According to HSEsol, Cs2LiBiBr6 (space group Fm-3m) has a calculated electronic band gap of 3.64 eV.
According to r2SCAN+rVV10, Cs2HgSnPo4 (space group P4/nbm) has a bulk modulus B0 of 17 GPa.
At the r2SCAN meta-GGA level, Lu3SbN (space group I4_1/amd) shows a cell volume per atom of 21.5 A^3/atom.
Experiment gives MnAuSb (F-43m) a volume of 21.58 Å³/atom (diffraction). According to DFT (PBE), MnAuSb (space group F-43m) has a cell volume per atom of 22.3 A^3/atom.
At the HSE06 hybrid DFT level, KNaS (space group Pnma) shows a calculated minimum direct band gap of 3.70 eV.
At the r2SCAN+U level, NiMnAl2O6 (space group R3) shows a bulk modulus B0 of 235 GPa.
According to HSE06 hybrid DFT, K2CaZnF6 (space group Fm-3m) has a calculated minimum direct band gap of 8.14 eV.
According to r2SCAN+U, Ca2CoFeO6 (space group P21/c) has a max. atomic moment of 3.10 μ_B, a saturation magnetisation μ_0M_s of 0.77 T, an absolute spin polarisation at the Fermi level of 100 % and a lowest energy among non-FM spin configurations, referenced to FM of 37 meV per magnetic atom.
At the r2SCAN meta-GGA level, A15 V3Co shows a cell volume per atom of 12.3 A^3/atom.
According to HSEsol, RbTl4F5 (space group I4/m) has a formation energy from the elements of -1.85 eV atom⁻¹.
At the HSE06 hybrid DFT level, RbTlSe2 (space group I-4m2) shows a calculated minimum direct band gap of 1.16 eV.
According to r2SCAN meta-GGA, U2RuIr5 (space group P4/mmm) has a net spin moment of 0.00 μ_B/atom.
At the r2SCAN meta-GGA level, scheelite ZrGeO4 shows a calculated minimum direct band gap of 4.72 eV.
At the r2SCAN meta-GGA level, Li6TaNbO8 (space group P2) shows a formation energy from the elements of -2.67 eV atom⁻¹.
According to r2SCAN meta-GGA, CaCu4Ge2 (space group I4/mcm) has a cell volume per atom of 15.4 A^3/atom.
At the r2SCAN+rVV10 level, ZrPH (space group P-6m2) shows a net spin moment of 0.00 μ_B/atom.
According to r2SCAN+U, Li6Ni13Si6O32 (space group P-1) has a formation energy from the elements of -1.90 eV atom⁻¹.
According to r2SCAN+U, Cs4CoSiO6 (space group Amm2) has a max. atomic moment of 2.92 μ_B, a saturation magnetisation μ_0M_s of 0.00 T and a lowest energy among non-FM spin configurations, referenced to FM of -13 meV per magnetic atom.
According to r2SCAN meta-GGA, YMgPt (space group P-62m) has a density of 8.04 g/cm^3, an E_compound − E_competing phases of -84 meV per atom, an atomisation energy per atom of 4.85 eV atom⁻¹ and an electronic density of states at the Fermi level N(EF) of 0.78 per eV per atom.
At the r2SCAN meta-GGA level, SrRh3Pb2 (space group P6/mmm) shows a density of 10.42 g/cm^3, an atomisation energy per atom of 4.26 eV atom⁻¹ and an electronic density of states at the Fermi level N(EF) of 0.42 per eV per atom.
At the r2SCAN meta-GGA level, ScB3C (space group Cmmm) shows a bulk modulus B0 of 168 GPa.
At the r2SCAN meta-GGA level, Na4CuMn5O10 (space group C2/m) shows a density of 4.65 g/cm^3, an E_compound − E_competing phases of 52 meV per atom and an atomisation energy per atom of 4.55 eV atom⁻¹.
At the r2SCAN meta-GGA level, Os2IrHg2Zn (space group P4/mmm) shows a cell volume per atom of 15.9 A^3/atom.
At the r2SCAN meta-GGA level, Y4PtCd (space group F-43m) shows a net spin moment of 0.00 μ_B/atom.